Simulation summary

We ran DD-r²SCANH with spin-orbit coupling on In26GaP27 [F-43m] and found that its calculated VBM–CBM gap is 1.6 eV.
We ran hybrid DFT (HSE06) on Sr3Ge2O7 [P21/m] and found that its calculated VBM–CBM gap is 4.5 eV.
When HgCd2Te2Se [Cm] is calculated with hybrid DFT (HSE06), the calculated VBM–CBM gap is 0.9 eV.
When Ag2CdSiTe2Se2 [C2] is calculated with G0W0 with spin-orbit coupling, the calculated VBM–CBM gap is 1.3 eV.
We ran HSE06 with spin-orbit coupling on LiTl2NbS4 [Fddd] and found that its calculated VBM–CBM gap is 2.7 eV.
We ran revTPSS on Zr10Si3Sb3 [P-62m] and found that its calculated VBM–CBM gap is 0.0 eV.
We ran GW (G0W0 from r²SCAN) on Ca2V2O7 [C2/m] and found that its calculated VBM–CBM gap is 5.6 eV. When Ca2V2O7 (P-1) is measured, the band gap is 2.67 eV (powder, UV-visible absorption edge).
When ErMoF6 [P312] is calculated with r²SCAN+U (remark: 4f levels left out), the calculated VBM–CBM gap is 5.0 eV.